First-principles data

[PBEsol+DMFT] CrSi [P213]: calculated band gap = 0.00 eV; vs lab value: band gap = 0 eV (metallic, no gap)
[HSE06] L12 CrPt3, -1.5% (001) biaxial strain: calculated band gap = 0.00 eV
[HSE06] ScNb2Zn [P4/mmm]: calculated band gap = 0.00 eV
[HSE06] BaSrNCl [R3m]: calculated band gap = 2.55 eV
[rev-vdW-DF2] 3R-MoSSe [R3m], +1.5% biaxial strain in the (0001) plane, other dimensions held: calculated band gap = 0.75 eV; vs lab value: MoSSe (P3m1): optical gap = 1.78 eV (film, 1 layer, 0 K, photoluminescence of the neutral exciton)
[GW (G0W0@HSE06)] AuAlS2 [C2/c], +1.5% biaxial strain in (001), no Poisson relaxation: calculated band gap = 1.66 eV
[HSE06] Tl2ZrF6 [P-3m1], +2% (0001) biaxial strain: calculated band gap = 6.11 eV
[r2SCAN] Ag2Al2S3O [Pc]: calculated band gap = 1.74 eV